Calculated properties

formula, space group, system, functional, theoretical VBM–CBM gap [eV], experimental value
TiGaSb, Fdd2, "(100) surface, 5.3 Å film", PBEsol, 0.00, -
Ga4TeSeS2, -, two-dimensional crystal, HSE06, 2.29, -
ilmenite-type ZnSnO3, "R-3, no. 148", "(0001) surface, 9.5 Å film", PBE+D3(BJ), 1.90, "bulk ZnSnO3 (R-3): band gap = 3.7 eV (powder, optical absorption)"
MgCdSn2O6, "Cm, no. 8", -, PBE, 1.23, -
B2CSe, R3m, "sheet, 1 layer", HSE06@PBE, 1.46, -
MgHg3ZnTe5, Imm2, "(100) surface, 6.8 Å film", PBEsol, 0.99, -
ordered SnSe0.5S1.5, "P-3m1, no. 164", -, PBE0@PBE, 2.46, -
Ca, -, "(110) film, about 14 Å thick, with Ba for the outermost Ca", PBE, 0.00, -
zinc-blende SiGe, F-43m, -, PBE, 0.55, "Si0.5Ge0.5 (alloy, amorphous): optical gap = 1.45 eV (film, hydrogenated a-Si,Ge:H, about 50 at.% Ge, glow discharge, Tauc plot)"
TiO2, P6222, -, PBE, 3.30, "TiO2 (anatase, I41/amd): band gap = 3.2 eV"
ordered Sr0.5Ca0.5, "P4/mmm, no. 123", "(110) surface, 11.5 Å film", HSE06, 0.00, -
GaAl2Sb3, "P3m1, no. 156", -, PBEsol, 0.48, -
wurtzite AlP, P63mc, "(11-20) surface, 5.8 Å film", HSE06@PBE, 2.03, "bulk AlP (F-43m): band gap = 2.45 eV (300 K, indirect absorption edge)"
In2GaP3, "Imm2, no. 44", -, HSE06@PBE, 1.78, -
Sn4PbS3Te2, R3m, "(11-20) surface, 8.6 Å film", r2SCAN, 1.14, -
ordered Zr0.5Hf0.5O2, "I-4m2, no. 119", "(100) surface, 4.0 Å film", PBEsol, 4.45, -